When AlNiH6 (space group R-3, rhombohedral) is calculated with PBEsol+SOC, the calculated E_gap is 0.0 eV.

We ran DFT-r2SCAN on Cu2Ni3W (space group P4/mmm, tetragonal) and found that its calculated E_gap is 0.0 eV.

We ran DFT (LDA) on Ag2CaSiSe3S (space group P1, triclinic) (remark: doubtful: it relaxed to a cell whose proportions differ from the given one's by over 8%) and found that its calculated E_gap is 0.0 eV.

When Mg2ZnO3 (space group Immm) (at 4 GPa) is calculated with DFT-PBEsol, the calculated E_gap is 2.9 eV.

We ran HSE12s on BaGaBi (space group P3m1) and found that its calculated E_gap is 0.4 eV.

We ran DFT-PBEsol on Ba2IrZnO6 (space group Fm-3m) (at 3 GPa) (remark: not the ground state) and found that its calculated E_gap is 0.0 eV.

When AlTaC2 (space group P4/mmm, tetragonal) (on the lattice of HfAlC2) is calculated with DFT-r2SCAN, the calculated E_gap is 0.0 eV.

We ran LDA (VWN) on ordered Cu5Sn0.5Ge0.5 (space group C2/m, monoclinic) (at 6 GPa) and found that its calculated E_gap is 0.0 eV.

We ran DFT-HSE06 on Ti3Ta3Ge2Si (space group P-62m, hexagonal) (on the lattice of Zr3Ti3Ge2Si) and found that its calculated E_gap is 0.0 eV.

When ZnBa3O4 (space group R-3c, rhombohedral) is calculated with DFT-HSE06, the calculated E_gap is 3.5 eV.

When BaKAs (space group F-43m, cubic) is calculated with mBEEF, the calculated E_gap is 1.7 eV.

We ran DFT-HSE06 on AlInS3 (space group Cc, monoclinic) and found that its calculated E_gap is 2.8 eV.

When vacancy-ordered double perovskite Rb2PtCl6 (space group Fm-3m) is calculated with DFT-HSE06, the calculated E_gap is 3.5 eV.

When Al5Ru3 (space group P2/m, monoclinic) is calculated with HSE12s+SOC, the calculated E_gap is 0.0 eV.

We ran evGW0@r2SCAN on ordered Al0.8Ga0.2Sb0.8As0.2 (space group Imm2, orthorhombic) and found that its calculated E_gap is 1.5 eV.

When Au3Nb2 (space group Immm, orthorhombic) is calculated with DFT-HSE06, the calculated E_gap is 0.0 eV.

We ran DFT (LDA) on MgGeP2O8 (space group C2/m, monoclinic) and found that its calculated E_gap is 3.3 eV.

When Ru3As2 (space group P-3m1, trigonal) (on the lattice of Ru3P2) is calculated with DFT-HSE06, the calculated E_gap is 0.0 eV.

Measurements on unstrained Au (Fm-3m) find a band gap of 0 eV (a metal, no gap). When gold (Au) (space group Fm-3m, cubic) (+3% uniaxial strain along [110]) is calculated with DFT-r2SCAN, the calculated E_gap is 0.0 eV.

Experiment gives TiS3 (P21/m) a band gap of 1.3 eV. When titanium trisulphide (TiS3) (space group P21/m, monoclinic) is calculated with N12, the calculated E_gap is 0.3 eV.

We ran DFT-HSE06 on Mg4SrS5 (space group C2/m, monoclinic) and found that its calculated E_gap is 4.1 eV.

We ran DFT (LDA) on ScLuB4 (space group Pmmm, orthorhombic) and found that its calculated E_gap is 0.0 eV.

When AlIn2BAs4 (space group Amm2, orthorhombic) (at 2 GPa) is calculated with DFT-r2SCAN, the calculated E_gap is 0.0 eV.

We ran DFT-PBEsol on In2Ag3Ni (space group P2/m, monoclinic) and found that its calculated E_gap is 0.0 eV.

We ran optB88-vdW on LaPtN (space group P42/mmc) and found that its calculated E_gap is 0.0 eV.

We ran HISS+SOC on TaAu2 (space group P63/mmc) (on the lattice of TaRh2) and found that its calculated E_gap is 0.0 eV.

When AlBN2 (space group P-4m2) (-3% uniaxial strain along [100]) is calculated with DFT-r2SCAN, the calculated E_gap is 2.9 eV.

We ran DFT-HSE06 on Zn2Pb3Se2Te3 (space group Cm, monoclinic) and found that its calculated E_gap is 0.8 eV.

When HgTlFCl2 (space group P21/m, monoclinic) is calculated with HISS, the calculated E_gap is 3.8 eV.

We ran DFT-HSE06 on Sn2S5 (space group C2/m, monoclinic) and found that its calculated E_gap is 1.4 eV.

We ran r2SCAN+D3(BJ)-ATM on GaAl3SiO8 (space group Cm, monoclinic) and found that its calculated E_gap is 4.9 eV.

When WCs2O2F4 (space group C2/m, monoclinic) is calculated with DFT-PBEsol, the calculated E_gap is 2.5 eV.